PBE0@PBE gives B1 SrO a calculated band gap of 5.75 eV. Measurements on SrO (Fm-3m) find a band gap of 5.7 eV.
GLLB-SC predicts that α-KHF2 [I4/mcm] (at 16 GPa) has a calculated band gap of 14.37 eV.
DFT (PBEsol) predicts that B2 VRu [Pm-3m, No. 221] ([001], [110] shear strain component = +1.8%) has a calculated band gap of 0.00 eV. Experiment gives unstrained VRu (CsCl type, Pm-3m) a band gap of 0 eV (a metal, no gap).
PBE0 predicts that B2NP [P3m1] (+1.5% biaxial strain in the (0001) plane, other dimensions held) has a calculated band gap of 2.17 eV.
r2SCAN+SOC predicts that A15 V3Au [Pm-3n, No. 223] has a calculated band gap of 0.00 eV. In experiments on it, the band gap is 0 eV (A15, a metal, no gap).
HSE06 hybrid DFT predicts that MgGeN2 [P3m1] (+1.5% biaxial strain in the (0001) plane) has a calculated band gap of 1.24 eV. In experiments on MgGeN2 (Pna21), the band gap is 4.28 eV (film, optical transmittance).
HSE06@PBE gives CuAu-I GaAlAs2 (+1.6% [001] uniaxial strain, lateral dimensions fixed) a calculated band gap of 1.70 eV.
PBEsol+D3 gives wurtzite AlN [P63mc] (+1% biaxial strain in the (0001) plane) a calculated band gap of 3.92 eV. Experiment gives unstrained AlN (2H, P63mc) a band gap of 6.2 eV (direct).
r2SCAN meta-GGA predicts that CaZn2Sb2 [P-3m1] (-1.5% biaxial strain in the (0001) plane, other dimensions held) has a calculated band gap of 0.31 eV. When unstrained CaZn2Sb2 (P-3m1) is measured, the band gap is 0.26 eV (polycrystal, thermal gap from the Seebeck maximum).
PBE0@PBE predicts that InAl2As3 (indium aluminum arsenide) [I-4m2, No. 119] has a calculated band gap of 2.41 eV.
optB88-vdW gives LaNiC2 (lanthanum nickel carbide) [Amm2, No. 38] a calculated band gap of 0.00 eV. In the lab, it shows a band gap of 0 eV (CeNiC2 type, a metal, no gap).
GW (G0W0@PBE) gives cubic LiI a calculated band gap of 5.91 eV. As measured, it has a band gap of 6.0 eV.
GW (G0W0@LDA) gives GaAs (gallium arsenide) a calculated band gap of 0.99 eV. Experiment gives GaAs (F-43m) a band gap of 1.42 eV (cubic, direct).
r2SCAN meta-GGA gives ZrTi3N2 (zirconium titanium nitride) [Amm2, No. 38] a calculated band gap of 0.00 eV.
r2SCAN meta-GGA predicts that full-Heusler LiPd2Ge has a calculated band gap of 0.00 eV. Experimentally, LiPd2Ge (Fm-3m) has a band gap of 0 eV (a metal, no gap).
optB88-vdW predicts that Zr2VCN2 [P3m1, No. 156] (at the lattice parameters of Ti2VCN2) has a calculated band gap of 0.00 eV.
DFT (PBE) predicts that rhombohedral Al4C3 (at a pressure of 8 GPa) has a calculated band gap of 1.48 eV. In experiments on Al4C3 (R-3m) at ambient pressure, the band gap is 2.0 eV (approximate value).
MS2 predicts that CdZnSe2 (cadmium zinc selenide) [P-4m2, No. 115] (at a pressure of 2 GPa) has a calculated band gap of 1.26 eV. As measured, CdZnSe2 (alloy, F-43m) at ambient pressure has a band gap of 2.1 eV (experimental value quoted from Adachi's 2009 compilation).
DFT (PBEsol) gives Rb [Im-3m, No. 229] (at a pressure of 2 GPa) a calculated band gap of 0.00 eV. In the lab, Rb (Im-3m) at ambient pressure shows a band gap of 0 eV (a metal, no gap).
HSE06@PBE predicts that Ge2Si [I41/amd, No. 141] (ε_biax = +3% in the (001) plane) (remark: doubtful: a single step from semilocal orbitals may not be sound here) has a calculated band gap of 0.19 eV.
AM05 gives intermetallic CsK2Bi [Fm-3m, No. 225] (at the lattice parameters of CsK2Sb) a calculated band gap of 0.56 eV.
HSE06@PBE gives vacancy-ordered double perovskite Rb2TeBr6 [Fm-3m, No. 225] a calculated band gap of 2.49 eV. As measured, it has an optical gap of 2.0 eV (300 K, diffuse reflectance).
r2SCAN meta-GGA gives AgAl [I41/amd] a calculated band gap of 0.00 eV.
GW (G0W0@PBEsol) gives CaMg3O4 (calcium magnesium oxide) [Pm-3m, No. 221] a calculated band gap of 5.82 eV.